Simulation summary

Na₂ZnSn₂S₆ (Fdd2); BEEF-vdW; V/N: 26.8 A^3/atom; vs observed: volume 25.28 Å³/atom (293 K, diffraction)
wurtzite CdSe (P63mc), on the r2SCAN+rVV10 structure; DD-RSH-CAM with spin-orbit coupling; computed VBM–CBM gap: 1.97 eV; vs observed: band gap 1.75 eV (n-type)
SmBiW2O9 (Pnma); optB88-vdW (remark: 4f levels left out); computed VBM–CBM gap: 2.90 eV
Ti₂AlC MAX phase; r2SCANh; rigidity modulus μ of the isotropic aggregate: 128 GPa; isotropic Young's modulus: 299 GPa; Poisson's ratio of a randomly oriented polycrystal: 0.171; elastic constant C11: 336 GPa; elastic constant C12: 71.8 GPa; elastic constant C13: 61.2 GPa; vs observed: shear modulus 118 GPa (polycrystal, ultrasonic speeds of sound), Young's modulus 277.6 GPa (polycrystal, 298 K, resonant ultrasound spectroscopy), Poisson's ratio 0.19 (polycrystal, ultrasonic speeds of sound)
tetragonal LaC₂; optB86b-vdW; heat of formation: -0.25 eV/atom; vs observed: formation enthalpy -0.246 eV/atom (298 K)
K₂Mn(SO₄)₂·2H₂O (P1̄); revTPSS; lattice parameter a: 6.623 Å; lattice constant b: 7.499 Å; lattice parameter c: 10.806 Å; interaxial angle alpha: 72.55 °; crystallographic angle β: 73.58 °; lattice angle γ: 69.06 °
Ba5In4Te4S7 (Imm2); r2SCAN, corrected for spin-orbit coupling; heat of formation: -1.56 eV/atom
Zn₃As₂ (P4₂/nmc); r2SCAN; E_coh: 2.24 eV/atom
rock-salt NaCl (Fm3̄m), r2SCAN-optimized structure; RPA; E_coh: 3.23 eV/atom; vs observed: cohesive energy 153 kcal/mol, or 3.32 eV per atom (six-coordinate structure)
cotunnite-type CaH2 (Pnma); SCAN; heat of formation: -0.68 eV/atom; vs observed: formation enthalpy -186.3 kJ/mol (298 K)
α-MnAs (P6₃/mmc); r2SCAN+rVV10; E_coh: 3.72 eV/atom
anglesite (PbSO4) (Pnma); rVV10; heat of formation: -1.53 eV/atom; vs observed: formation enthalpy -219.5 kcal/mol, or -1.5864 eV/atom (single crystal, 298 K)